Simulation summary

K2UO4 (space group I4/mmm)
functional: PBEsol
volume: 17.5 Å³/atom
observed: volume = 17.62 Å³/atom (diffraction)

Zr3Ni4SiGe3 (space group Imm2)
functional: MACE-MPA-0 (machine-learned potential)
volume: 15.1 Å³/atom

ordered LaIn0.75Ga0.25O3 (space group No. 2)
functional: HSE06
volume: 13.5 Å³/atom

PtNi3Al4 (space group No. 139)
functional: PBEsol
volume: 12.4 Å³/atom

ordered Al0.5Ga1.5GeO5 (space group No. 8)
functional: MACE-MPA-0+D3(BJ) (machine-learned potential)
volume: 10.7 Å³/atom

ordered Y2Ga0.5Sc0.5N3 (space group No. 12)
functional: HSE06
volume: 13.3 Å³/atom

FePbO3 (space group No. 148)
functional: r2SCAN+rVV10
volume: 14.6 Å³/atom

SnGe3CSi7 (space group No. 8)
functional: PET-OMat-S (machine-learned potential)
volume: 20.3 Å³/atom

CoRhAs2 (space group No. 11)
functional: r2SCAN
volume: 14.4 Å³/atom

Sr2IrNiGa4 (space group No. 6)
functional: PBEsol
volume: 20.3 Å³/atom

CrGaS3 (space group No. 36)
functional: r2SCAN+rVV10
volume: 19.2 Å³/atom

La2YScO6 (space group No. 14)
functional: PBEsol
volume: 14.0 Å³/atom

Al2B2N3As (space group No. 8)
functional: PET-OMAD-S (machine-learned potential)
volume: 12.1 Å³/atom

ordered SnTe0.75Se0.25 (space group No. 221)
functional: PBEsol
volume: 29.8 Å³/atom

ordered In0.1Ga0.5Al0.4P0.6Sb0.4 (space group No. 5)
functional: SevenNet-0+D3(BJ) (machine-learned potential)
volume: 23.6 Å³/atom

Ag4Al3 (space group No. 8)
functional: MACE-MPA-0 (machine-learned potential)
volume: 16.9 Å³/atom

LaRuZn (space group No. 189)
functional: r2SCAN+rVV10+SOC
volume: 19.7 Å³/atom

VRuIrGa (space group No. 216)
functional: r2SCAN
volume: 13.6 Å³/atom

Ti5WCo4 (space group No. 123)
functional: EAM (force field)
volume: 14.8 Å³/atom

BaAg2Al (space group P63/mmc)
functional: PBEsol
volume: 25.9 Å³/atom

Zr4Co (space group No. 72)
functional: PET-OMat-S (machine-learned potential)
volume: 20.7 Å³/atom

Ba4MgIn (space group No. 123)
functional: PBEsol
volume: 45.2 Å³/atom

InGaWO6 (space group P-421m)
functional: r2SCAN+rVV10
volume: 11.2 Å³/atom

CdHgZnS3 (space group C2)
functional: PET-OMAD-S+D3(BJ) (machine-learned potential)
volume: 19.4 Å³/atom